First-principles data

We ran HSE06 on Y3Sc3Zn2N2 in R-3m and found that its volume is 19.3 Å³ per atom.
When Ba1 Ge2 Pb1 Rh1 in I4mm is calculated with SevenNet-l3i5 (machine-learned potential), the volume is 24.7 Å³ per atom.
When Ni2 Pt1 Si6 in I4/mmm is calculated with PBEsol, the volume is 14.0 Å³ per atom.
We ran vdW-DF-C09 on Cu2 Ni1 Sn1 in P4/nmm (remark: doubtful: it relaxed to a cell whose proportions differ from the given one's by over 8%) and found that its volume is 13.6 Å³ per atom. As measured, Cu2 Ni1 Sn1 (Fm-3m) has a volume of 13.26 Å³/atom (diffraction).
We ran PET-OMat-S (machine-learned potential) on Fe8PtNi in P3m1 and found that its volume is 11.6 Å³ per atom.
When Ga4 In3 P3 Sb4 in R3m (at a pressure of 4 GPa) is calculated with SevenNet-0+D3(BJ) (machine-learned potential), the volume is 25.3 Å³ per atom.
We ran r2SCAN on ScCa2TaO6 in Fm-3m and found that its volume is 12.9 Å³ per atom.
We ran PBEsol+D3 on Te1 Zn1 in P6_3/mmc and found that its volume is 22.2 Å³ per atom. Experimentally, Te1 Zn1 (F-43m) has a volume of 28.08 Å³/atom (diffraction).
When O3 Pb1 Sn1 in I4/m (at a pressure of 5 GPa) is calculated with PBEsol, the volume is 15.0 Å³ per atom. Measurements on O3 Pb1 Sn1 (Fd-3m) at ambient pressure find a volume of 15.39 Å³/atom (diffraction).
When Si1 W2 in P-31m is calculated with MS2, the volume is 17.5 Å³ per atom.
When Al1 Fe3 Pt12 in P4/mmm ((001) plane strained biaxially by +0.75%) is calculated with HSE06 (remark: doubtful), the volume is 14.8 Å³ per atom.
We ran r2SCAN on ordered MgHf0.5Zr0.5Sb2 in P2/m and found that its volume is 25.6 Å³ per atom.
When Zr3Sc3Rh4In6 in Amm2 (at 4 GPa) is calculated with PET-OMat-S (machine-learned potential), the volume is 19.5 Å³ per atom.
When CHI3 in P6_3 (at a pressure of 3 GPa) is calculated with PET-OMat-S+D3(BJ) (machine-learned potential), the volume is 24.1 Å³ per atom.
We ran r2SCAN on Cr5 Sn1 in Cmmm and found that its volume is 12.7 Å³ per atom.
When AlB2-type ZrB2 in P6/mmm (-3% uniaxial strain along [1-100]) is calculated with SCAN, the volume is 10.0 Å³ per atom. Experiment gives unstrained ZrB2 (P6/mmm) a volume of 10.18 Å³/atom (diffraction).